Computed values

Compound, Symmetry, observed, Theory, Remark, net magnetic moment μ [μB/atom]
FeI2, P-3m1, -, vdW-DF3-opt2, in its own antiferromagnetic order, 0.0
cubic EuIG, Ia-3d, "saturation moment per atom 0.139 μB (garnet, 0 K)", BLYP, -, 1.1
CeN, Fm-3m, -, PBE0, -, 0.5
spinel manganese thiochromite, -, "saturation moment per atom 0.1857 μB (powder, 4.2 K, magnetisation)", HSE06+D3, D3 may have made this false, 1.6